Calculated properties

r²SCAN predicts that HgZn3STe3 [P3m1] (+2.4% biaxial strain in the (10-10) plane) has a lattice constant c of 14.46 Å, a density of 5.889 g/cm³, a mean distance to the nearest neighbour of 2.573 Å, a shortest distance from S to its first shell of neighbours of 2.356 Å, a longest distance from S to its first shell of neighbours of 2.592 Å and a strain normal to the (10-10) plane of -2.086 %. GGA-PBEsol predicts that NiCaF6 [R-3, rhombohedral] has a lattice constant c of 13.93 Å, a density of 3.449 g/cm³ and a mean distance to the nearest neighbour of 1.845 Å. r²SCAN predicts that Hg2CuBS4 [I-4, tetragonal] (-0.75% axial strain in the [100] direction) has a lattice constant c of 10.22 Å, a density of 6.529 g/cm³, a mean distance to the nearest neighbour of 2.145 Å, a shortest distance from S to its first shell of neighbours of 1.942 Å, a longest distance from S to its first shell of neighbours of 1.943 Å and a mean transverse strain of 0.304 %. r²SCAN gives Ca4Cl5F3 [Pm, monoclinic] (remark: doubtful: two programs disagree under PBEsol) a lattice constant c of 8.995 Å. r²SCAN predicts that tetragonal SrC2 [I4/mmm, tetragonal] (-0.5% (100) biaxial strain) has a lattice constant c of 6.778 Å, a density of 3.255 g/cm³, a mean distance to the nearest neighbour of 1.757 Å, a shortest distance from Sr to its first shell of neighbours of 2.762 Å, a longest distance from Sr to its first shell of neighbours of 2.966 Å and a strain normal to the (100) plane of 0.264 %. Experimentally, unstrained SrC2 (CaC2 type, I4/mmm) has a = 4.12, c = 6.72 Å. Experimentally, unstrained SrC2 (tetragonal, I4/mmm) has a density of 3.2 g/cm³. HSE06 predicts that RbKPtF6 [P312] (remark: doubtful: two programs disagree under PBEsol) has a lattice constant c of 5.553 Å. r²SCAN gives Zr2CS MAX phase (-1.5% (10-10) biaxial strain) a lattice constant c of 12.02 Å, a density of 6.186 g/cm³, a mean distance to the nearest neighbour of 2.396 Å, a shortest distance from Zr to its first shell of neighbours of 2.307 Å, a longest distance from Zr to its first shell of neighbours of 2.334 Å and a strain normal to the (10-10) plane of 1.014 %. In the lab, unstrained Zr2CS (P63/mmc) shows a = 3.409, c = 12.142 Å (303 K, powder X-ray diffraction). In the lab, unstrained Zr2CS (P63/mmc) shows a density of 6.2 g/cm³. r²SCAN predicts that Pt5IrNb2 [I4/mmm, tetragonal] (-3% axial strain in the [100] direction) has a lattice constant c of 8.126 Å, a density of 18.30 g/cm³, a mean distance to the nearest neighbour of 2.700 Å, a shortest distance from Ir to its first shell of neighbours of 2.700 Å, a longest distance from Ir to its first shell of neighbours of 2.812 Å and a mean transverse strain of 0.936 %.